RbSn3Sb3 in Cmc21, No. 36, temperature: 300 by Boltzmann equation in PET-MAD, on a structure that the potential relaxed and DFT didn't → share of the lattice thermal conductivity that is tunnelling between modes at 300 K by the Boltzmann equation in a learned potential 7.68 %, share of the heat-carrying phonons' scattering that is by four-phonon collisions at 300 K by the Boltzmann equation in a learned potential 11.7 %, free path beyond which half of the heat is carried at 300 K by the Boltzmann equation in a learned potential 14.0 nm, lattice thermal conductivity along a at 300 K by the Boltzmann equation in a learned potential 1.68 W/(m K), lattice thermal conductivity along b at 300 K by the Boltzmann equation in a learned potential 0.25 W/(m K), lattice thermal conductivity along c at 300 K by the Boltzmann equation in a learned potential 0.42 W/(m K)
RbBaSr3MgSbTe4 in P4/nmm, No. 129, temperature: 300 by Boltzmann equation in PET-MAD, on a structure that the potential relaxed and DFT didn't → share of the lattice thermal conductivity that is tunnelling between modes at 300 K by the Boltzmann equation in a learned potential 6.49 %, share of the heat-carrying phonons' scattering that is by four-phonon collisions at 300 K by the Boltzmann equation in a learned potential 14.1 %, free path beyond which half of the heat is carried at 300 K by the Boltzmann equation in a learned potential 21.1 nm, lattice thermal conductivity along a at 300 K by the Boltzmann equation in a learned potential 4.55 W/(m K), lattice thermal conductivity along b at 300 K by the Boltzmann equation in a learned potential 4.55 W/(m K), lattice thermal conductivity along c at 300 K by the Boltzmann equation in a learned potential 1.49 W/(m K)
GeWMo2O8 in Cm, No. 8, temperature: 300 by Boltzmann equation in PET-MAD, on a structure that the potential relaxed and DFT didn't → share of the lattice thermal conductivity that is tunnelling between modes at 300 K by the Boltzmann equation in a learned potential 1.17 %, share of the heat-carrying phonons' scattering that is by four-phonon collisions at 300 K by the Boltzmann equation in a learned potential 1.7 %, free path beyond which half of the heat is carried at 300 K by the Boltzmann equation in a learned potential 79.0 nm, lattice thermal conductivity along a at 300 K by the Boltzmann equation in a learned potential 16.43 W/(m K), lattice thermal conductivity along b at 300 K by the Boltzmann equation in a learned potential 16.99 W/(m K), lattice thermal conductivity along c at 300 K by the Boltzmann equation in a learned potential 11.43 W/(m K)
RbAlO2 in Pbca, No. 61, temperature: 300 by Boltzmann equation in PET-MAD, on a structure that the potential relaxed and DFT didn't → share of the lattice thermal conductivity that is tunnelling between modes at 300 K by the Boltzmann equation in a learned potential 55.33 %, share of the heat-carrying phonons' scattering that is by four-phonon collisions at 300 K by the Boltzmann equation in a learned potential 15.6 %, free path beyond which half of the heat is carried at 300 K by the Boltzmann equation in a learned potential 1.4 nm, lattice thermal conductivity along a at 300 K by the Boltzmann equation in a learned potential 1.77 W/(m K), lattice thermal conductivity along b at 300 K by the Boltzmann equation in a learned potential 2.06 W/(m K), lattice thermal conductivity along c at 300 K by the Boltzmann equation in a learned potential 1.95 W/(m K)
MgMoN2 in P63/mmc, No. 194, temperature: 300 by Boltzmann equation in PET-OMat, on a structure that the potential relaxed and DFT didn't → share of the lattice thermal conductivity that is tunnelling between modes at 300 K by the Boltzmann equation in a learned potential 0.38 %, share of the heat-carrying phonons' scattering that is by four-phonon collisions at 300 K by the Boltzmann equation in a learned potential 3.6 %, free path beyond which half of the heat is carried at 300 K by the Boltzmann equation in a learned potential 74.6 nm, lattice thermal conductivity along a at 300 K by the Boltzmann equation in a learned potential 63.15 W/(m K), lattice thermal conductivity along b at 300 K by the Boltzmann equation in a learned potential 63.15 W/(m K), lattice thermal conductivity along c at 300 K by the Boltzmann equation in a learned potential 25.46 W/(m K)
CsAgIn2Te4 in C2/c, No. 15, temperature: 300 by Boltzmann equation in PET-MAD, on a structure that the potential relaxed and DFT didn't → share of the lattice thermal conductivity that is tunnelling between modes at 300 K by the Boltzmann equation in a learned potential 41.54 %, share of the heat-carrying phonons' scattering that is by four-phonon collisions at 300 K by the Boltzmann equation in a learned potential 17.8 %, free path beyond which half of the heat is carried at 300 K by the Boltzmann equation in a learned potential 22.6 nm, lattice thermal conductivity along a at 300 K by the Boltzmann equation in a learned potential 0.41 W/(m K), lattice thermal conductivity along b at 300 K by the Boltzmann equation in a learned potential 0.35 W/(m K), lattice thermal conductivity along c at 300 K by the Boltzmann equation in a learned potential 0.22 W/(m K)
Mg2SeS in I-42d, temperature: 300 by Boltzmann equation in PET-MAD, on a structure that the potential relaxed and DFT didn't → share of the lattice thermal conductivity that is tunnelling between modes at 300 K by the Boltzmann equation in a learned potential 1.31 %, share of the heat-carrying phonons' scattering that is by four-phonon collisions at 300 K by the Boltzmann equation in a learned potential 8.7 %, free path beyond which half of the heat is carried at 300 K by the Boltzmann equation in a learned potential 109.8 nm, lattice thermal conductivity along a at 300 K by the Boltzmann equation in a learned potential 15.34 W/(m K), lattice thermal conductivity along b at 300 K by the Boltzmann equation in a learned potential 15.34 W/(m K), lattice thermal conductivity along c at 300 K by the Boltzmann equation in a learned potential 14.34 W/(m K)
AlWO4 in C2/m, temperature: 300 by Boltzmann equation in PET-MAD, on a structure that the potential relaxed and DFT didn't → share of the lattice thermal conductivity that is tunnelling between modes at 300 K by the Boltzmann equation in a learned potential 1.48 %, share of the heat-carrying phonons' scattering that is by four-phonon collisions at 300 K by the Boltzmann equation in a learned potential 2.7 %, free path beyond which half of the heat is carried at 300 K by the Boltzmann equation in a learned potential 63.0 nm, lattice thermal conductivity along a at 300 K by the Boltzmann equation in a learned potential 25.14 W/(m K), lattice thermal conductivity along b at 300 K by the Boltzmann equation in a learned potential 41.34 W/(m K), lattice thermal conductivity along c at 300 K by the Boltzmann equation in a learned potential 23.39 W/(m K)
CsNaZn3O4 in P21/c, No. 14, temperature: 300 by Boltzmann equation in PET-MAD, on a structure that the potential relaxed and DFT didn't → share of the lattice thermal conductivity that is tunnelling between modes at 300 K by the Boltzmann equation in a learned potential 29.20 %, share of the heat-carrying phonons' scattering that is by four-phonon collisions at 300 K by the Boltzmann equation in a learned potential 11.7 %, free path beyond which half of the heat is carried at 300 K by the Boltzmann equation in a learned potential 8.0 nm, lattice thermal conductivity along a at 300 K by the Boltzmann equation in a learned potential 1.24 W/(m K), lattice thermal conductivity along b at 300 K by the Boltzmann equation in a learned potential 1.22 W/(m K), lattice thermal conductivity along c at 300 K by the Boltzmann equation in a learned potential 1.29 W/(m K)
BaW6Br3Cl11 in R3, No. 146, temperature: 300 by Boltzmann equation in PET-MAD, on a structure that the potential relaxed and DFT didn't → share of the lattice thermal conductivity that is tunnelling between modes at 300 K by the Boltzmann equation in a learned potential 31.75 %, share of the heat-carrying phonons' scattering that is by four-phonon collisions at 300 K by the Boltzmann equation in a learned potential 12.9 %, free path beyond which half of the heat is carried at 300 K by the Boltzmann equation in a learned potential 12.8 nm, lattice thermal conductivity along a at 300 K by the Boltzmann equation in a learned potential 0.38 W/(m K), lattice thermal conductivity along b at 300 K by the Boltzmann equation in a learned potential 0.38 W/(m K), lattice thermal conductivity along c at 300 K by the Boltzmann equation in a learned potential 0.28 W/(m K)
Lu2MgFe2H12 in P-4m2, No. 115, temperature: 300 by Boltzmann equation in PET-MAD, on a structure that the potential relaxed and DFT didn't → share of the lattice thermal conductivity that is tunnelling between modes at 300 K by the Boltzmann equation in a learned potential 4.00 %, share of the heat-carrying phonons' scattering that is by four-phonon collisions at 300 K by the Boltzmann equation in a learned potential 6.0 %, free path beyond which half of the heat is carried at 300 K by the Boltzmann equation in a learned potential 46.0 nm, lattice thermal conductivity along a at 300 K by the Boltzmann equation in a learned potential 6.69 W/(m K), lattice thermal conductivity along b at 300 K by the Boltzmann equation in a learned potential 6.69 W/(m K), lattice thermal conductivity along c at 300 K by the Boltzmann equation in a learned potential 5.19 W/(m K)
MgCN2 in R-3m, No. 166, temperature: 300 by Boltzmann equation in PET-MAD, on a structure that the potential relaxed and DFT didn't → share of the lattice thermal conductivity that is tunnelling between modes at 300 K by the Boltzmann equation in a learned potential 0.99 %, share of the heat-carrying phonons' scattering that is by four-phonon collisions at 300 K by the Boltzmann equation in a learned potential 27.6 %, free path beyond which half of the heat is carried at 300 K by the Boltzmann equation in a learned potential 21.0 nm, lattice thermal conductivity along a at 300 K by the Boltzmann equation in a learned potential 21.26 W/(m K), lattice thermal conductivity along b at 300 K by the Boltzmann equation in a learned potential 21.26 W/(m K), lattice thermal conductivity along c at 300 K by the Boltzmann equation in a learned potential 26.53 W/(m K)
Na2BaCe2As4 in R-3m, No. 166, temperature: 300 by Boltzmann equation in PET-OMat, on a structure that the potential relaxed and DFT didn't → share of the lattice thermal conductivity that is tunnelling between modes at 300 K by the Boltzmann equation in a learned potential 3.74 %, share of the heat-carrying phonons' scattering that is by four-phonon collisions at 300 K by the Boltzmann equation in a learned potential 10.5 %, free path beyond which half of the heat is carried at 300 K by the Boltzmann equation in a learned potential 16.9 nm, lattice thermal conductivity along a at 300 K by the Boltzmann equation in a learned potential 3.99 W/(m K), lattice thermal conductivity along b at 300 K by the Boltzmann equation in a learned potential 3.99 W/(m K), lattice thermal conductivity along c at 300 K by the Boltzmann equation in a learned potential 1.42 W/(m K)
PbTiO3 in Cmc21, No. 36, temperature: 300 by Boltzmann equation in PET-MAD, on a structure that the potential relaxed and DFT didn't → share of the lattice thermal conductivity that is tunnelling between modes at 300 K by the Boltzmann equation in a learned potential 6.78 %, share of the heat-carrying phonons' scattering that is by four-phonon collisions at 300 K by the Boltzmann equation in a learned potential 9.4 %, free path beyond which half of the heat is carried at 300 K by the Boltzmann equation in a learned potential 12.1 nm, lattice thermal conductivity along a at 300 K by the Boltzmann equation in a learned potential 2.70 W/(m K), lattice thermal conductivity along b at 300 K by the Boltzmann equation in a learned potential 2.03 W/(m K), lattice thermal conductivity along c at 300 K by the Boltzmann equation in a learned potential 7.16 W/(m K); vs observed: PbTiO3 (P4mm): thermal conductivity 2 W/(m K) (single crystal), thermal conductivity 5.03 W/(m K) (300 K)
Cu2HgGeS4 in Pmn21, No. 31, temperature: 300 by Boltzmann equation in PET-MAD, on a structure that the potential relaxed and DFT didn't → share of the lattice thermal conductivity that is tunnelling between modes at 300 K by the Boltzmann equation in a learned potential 7.81 %, share of the heat-carrying phonons' scattering that is by four-phonon collisions at 300 K by the Boltzmann equation in a learned potential 16.2 %, free path beyond which half of the heat is carried at 300 K by the Boltzmann equation in a learned potential 73.0 nm, lattice thermal conductivity along a at 300 K by the Boltzmann equation in a learned potential 1.67 W/(m K), lattice thermal conductivity along b at 300 K by the Boltzmann equation in a learned potential 1.36 W/(m K), lattice thermal conductivity along c at 300 K by the Boltzmann equation in a learned potential 1.47 W/(m K)
KVTeO6 in Cc, No. 9, temperature: 300 by Boltzmann equation in PET-MAD, on a structure that the potential relaxed and DFT didn't → share of the lattice thermal conductivity that is tunnelling between modes at 300 K by the Boltzmann equation in a learned potential 55.28 %, share of the heat-carrying phonons' scattering that is by four-phonon collisions at 300 K by the Boltzmann equation in a learned potential 8.6 %, free path beyond which half of the heat is carried at 300 K by the Boltzmann equation in a learned potential 1.4 nm, lattice thermal conductivity along a at 300 K by the Boltzmann equation in a learned potential 1.25 W/(m K), lattice thermal conductivity along b at 300 K by the Boltzmann equation in a learned potential 1.41 W/(m K), lattice thermal conductivity along c at 300 K by the Boltzmann equation in a learned potential 1.47 W/(m K)
AuAlO2 in P63/mmc, temperature: 300 by Boltzmann equation in PET-MAD, on a structure that the potential relaxed and DFT didn't → share of the lattice thermal conductivity that is tunnelling between modes at 300 K by the Boltzmann equation in a learned potential 0.44 %, share of the heat-carrying phonons' scattering that is by four-phonon collisions at 300 K by the Boltzmann equation in a learned potential 8.4 %, free path beyond which half of the heat is carried at 300 K by the Boltzmann equation in a learned potential 75.0 nm, lattice thermal conductivity along a at 300 K by the Boltzmann equation in a learned potential 45.21 W/(m K), lattice thermal conductivity along b at 300 K by the Boltzmann equation in a learned potential 45.21 W/(m K), lattice thermal conductivity along c at 300 K by the Boltzmann equation in a learned potential 43.07 W/(m K)
Cu3PdO4 in Cmmm, No. 65, temperature: 300 by Boltzmann equation in PET-MAD, on a structure that the potential relaxed and DFT didn't → share of the lattice thermal conductivity that is tunnelling between modes at 300 K by the Boltzmann equation in a learned potential 0.97 %, share of the heat-carrying phonons' scattering that is by four-phonon collisions at 300 K by the Boltzmann equation in a learned potential 9.7 %, free path beyond which half of the heat is carried at 300 K by the Boltzmann equation in a learned potential 78.9 nm, lattice thermal conductivity along a at 300 K by the Boltzmann equation in a learned potential 34.53 W/(m K), lattice thermal conductivity along b at 300 K by the Boltzmann equation in a learned potential 26.63 W/(m K), lattice thermal conductivity along c at 300 K by the Boltzmann equation in a learned potential 26.36 W/(m K)
BaSrCu12O8 in P21, No. 4, temperature: 300 by Boltzmann equation in PET-MAD, on a structure that the potential relaxed and DFT didn't → share of the lattice thermal conductivity that is tunnelling between modes at 300 K by the Boltzmann equation in a learned potential 65.71 %, share of the heat-carrying phonons' scattering that is by four-phonon collisions at 300 K by the Boltzmann equation in a learned potential 19.7 %, free path beyond which half of the heat is carried at 300 K by the Boltzmann equation in a learned potential 2.6 nm, lattice thermal conductivity along a at 300 K by the Boltzmann equation in a learned potential 0.51 W/(m K), lattice thermal conductivity along b at 300 K by the Boltzmann equation in a learned potential 0.65 W/(m K), lattice thermal conductivity along c at 300 K by the Boltzmann equation in a learned potential 0.65 W/(m K)
CuGaTe2 in P-4m2, No. 115, temperature: 300 by Boltzmann equation in PET-MAD, on a structure that the potential relaxed and DFT didn't → share of the lattice thermal conductivity that is tunnelling between modes at 300 K by the Boltzmann equation in a learned potential 0.30 %, share of the heat-carrying phonons' scattering that is by four-phonon collisions at 300 K by the Boltzmann equation in a learned potential 17.2 %, free path beyond which half of the heat is carried at 300 K by the Boltzmann equation in a learned potential 177.1 nm, lattice thermal conductivity along a at 300 K by the Boltzmann equation in a learned potential 15.44 W/(m K), lattice thermal conductivity along b at 300 K by the Boltzmann equation in a learned potential 15.44 W/(m K), lattice thermal conductivity along c at 300 K by the Boltzmann equation in a learned potential 13.63 W/(m K); vs observed: CuGaTe2 (I-42d): thermal conductivity 6.7 W/(m K) (300 K, less the electrons' part, lattice part); CuGaTe2 (chalcopyrite, I-42d): thermal conductivity 0.064 W/(cm K)
SrLa3BiSi3O13 in P21, temperature: 300 by Boltzmann equation in PET-MAD, on a structure that the potential relaxed and DFT didn't → share of the lattice thermal conductivity that is tunnelling between modes at 300 K by the Boltzmann equation in a learned potential 60.04 %, share of the heat-carrying phonons' scattering that is by four-phonon collisions at 300 K by the Boltzmann equation in a learned potential 17.9 %, free path beyond which half of the heat is carried at 300 K by the Boltzmann equation in a learned potential 2.2 nm, lattice thermal conductivity along a at 300 K by the Boltzmann equation in a learned potential 0.84 W/(m K), lattice thermal conductivity along b at 300 K by the Boltzmann equation in a learned potential 0.94 W/(m K), lattice thermal conductivity along c at 300 K by the Boltzmann equation in a learned potential 0.86 W/(m K)
Y2TiO5 in Pnma, temperature: 300 by Boltzmann equation in PET-MAD, on a structure that the potential relaxed and DFT didn't → share of the lattice thermal conductivity that is tunnelling between modes at 300 K by the Boltzmann equation in a learned potential 7.90 %, share of the heat-carrying phonons' scattering that is by four-phonon collisions at 300 K by the Boltzmann equation in a learned potential 3.2 %, free path beyond which half of the heat is carried at 300 K by the Boltzmann equation in a learned potential 57.9 nm, lattice thermal conductivity along a at 300 K by the Boltzmann equation in a learned potential 5.03 W/(m K), lattice thermal conductivity along b at 300 K by the Boltzmann equation in a learned potential 10.91 W/(m K), lattice thermal conductivity along c at 300 K by the Boltzmann equation in a learned potential 6.31 W/(m K)
MgRhIrS4 in Imma, temperature: 300 by Boltzmann equation in PET-MAD, on a structure that the potential relaxed and DFT didn't → share of the lattice thermal conductivity that is tunnelling between modes at 300 K by the Boltzmann equation in a learned potential 0.60 %, share of the heat-carrying phonons' scattering that is by four-phonon collisions at 300 K by the Boltzmann equation in a learned potential 2.3 %, free path beyond which half of the heat is carried at 300 K by the Boltzmann equation in a learned potential 168.8 nm, lattice thermal conductivity along a at 300 K by the Boltzmann equation in a learned potential 20.60 W/(m K), lattice thermal conductivity along b at 300 K by the Boltzmann equation in a learned potential 18.44 W/(m K), lattice thermal conductivity along c at 300 K by the Boltzmann equation in a learned potential 18.74 W/(m K)
NaInSe2 in R-3m, temperature: 300 by Boltzmann equation in PET-MAD, on a structure that the potential relaxed and DFT didn't → share of the lattice thermal conductivity that is tunnelling between modes at 300 K by the Boltzmann equation in a learned potential 9.21 %, share of the heat-carrying phonons' scattering that is by four-phonon collisions at 300 K by the Boltzmann equation in a learned potential 11.7 %, free path beyond which half of the heat is carried at 300 K by the Boltzmann equation in a learned potential 6.8 nm, lattice thermal conductivity along a at 300 K by the Boltzmann equation in a learned potential 2.39 W/(m K), lattice thermal conductivity along b at 300 K by the Boltzmann equation in a learned potential 2.39 W/(m K), lattice thermal conductivity along c at 300 K by the Boltzmann equation in a learned potential 1.16 W/(m K)